V3ReS8 (P-6m2), at 0.5 GPa | PBE | net moment 0.15 μB per atom
TiClF (P63/mmc) | PBEsol | net moment 0.35 μB per atom
VSnS4 (P2/m) | PBE+D3(BJ) (remark: not the ground state) | net moment 0.00 μB per atom
Pb2FeCoO6 (Fm-3m) | LDA | net moment 0.48 μB per atom
olivine LiCoPO4, +3% uniaxial strain along [010], other dimensions held | LDA | net moment 0.43 μB per atom [measured: unstrained LiCoPO4 (olivine, orthorhombic, Pnma): saturation moment per atom = 0.5143 μB (along b, pulsed-field magnetization)]
MnTe (Fm-3m), +1.5% biaxial strain in the (111) plane | PBE (remark: not the ground state) | net moment 2.15 μB per atom
infinite-layer CaFeO2 (P4/mmm) | r2SCAN | net moment 0.85 μB per atom
Cr4OS3Cl4 (Pmm2), on the lattice of Cr4OS3Br4 | rev-vdW-DF2 | net moment 1.00 μB per atom